Computed values

Hf1 Re2 Si2 Zr1 (space group #189); PW91; N(E) within ~0.4 eV of EF: 0.261 states/eV per atom
Bi1 Ge1 Sb3 Te7 (space group #156), +1.5% equibiaxial strain in (0001); rev-vdW-DF2; atomic volume: 32.5 A^3/atom
In1 Mn1 O6 Zn3 (space group #8); r²SCAN; computed lowest unoccupied minus highest occupied band energy on the Brillouin-zone sampling grid (can exceed the band gap, 0 if smaller than 0.1 eV): 0.10 eV
21R-SiC (space group #160); r²SCAN; ΔEf: -0.36 eV/atom; vs measured: SiC (F-43m): formation enthalpy = -73.1 kJ/mol, or -0.379 eV per atom (give or take 0.033, at 298 K)
Ga2 In2 S1 Se3 (space group #156), under uniaxial strain of -3% in the [11-20] direction; HSE; computed Eg (direct): 1.447 eV
In1 P1, +1% equibiaxial strain in (001); GGA-PBEsol; energy relative to the unstrained structure: 1.167 meV per atom; ⟨σ∥⟩ (tension positive): 0.871 GPa
Pb2Cd3S4Se (space group Imm2), +0.75% biaxial strain in the (001) plane; GGA-PBEsol; longest center-to-vertex distance in the Pb coordination polyhedron: 2.909 Å; strain perpendicular to the (001) plane: -1.058 %
Al3 Ga1 In1 P5 (space group #44), -2.4% equibiaxial strain in (010); GGA-PBE; computed band gap Eg: 1.11 eV
Sn2Pb4Se3Te3 (space group Cm); DFT-LDA (remark: doubtful: it includes the strain energy of another functional's geometry); ΔEf: -0.39 eV/atom
Ge5 Si3 (space group #25); r²SCAN; mass density: 4.285 g/cm^3; mean nearest-neighbour (NN) spacing: 2.395 Å; lattice parameter along the a axis: 3.946 Å; length of lattice vector b: 7.884 Å; c-axis lattice parameter: 5.574 Å; mean Si-site bond distance (CN = 4): 2.393 Å
spinel Co2SiO4, +2.4% equibiaxial strain in (110); rigid-ion Morse (force field); atomic volume: 10.0 A^3/atom; vs measured: unstrained Co2SiO4 (Pnma): volume = 10.62 Å³/atom (diffraction)
C1 Hf1 N5 Zr5 (space group #156); GGA-PBEsol; atomic volume: 11.9 A^3/atom
C4 Pb1 Si3 (space group #156); GGA-PBE; polycrystalline shear modulus in the Voigt-Reuss-Hill approximation: 126.7 GPa; polycrystalline Young's modulus (Hill): 303.9 GPa; c11: 358.5 GPa; c12: 84.35 GPa; c13: 51.10 GPa
InGaTe2 (space group I222); MACE-MPA-0 (machine-learned potential); atomic volume: 31.3 A^3/atom
As1 Ba1 Ni2 P1 (space group #99), FM; TPSS (remark: doubtful: it includes the strain energy of another functional's geometry); ΔEf: -0.63 eV/atom
Nb2 Ru3 Ta1 (space group #123); SevenNet-0 (machine-learned potential) (remark: without LO-TO splitting); highest optical phonon frequency at Γ: 145 cm⁻¹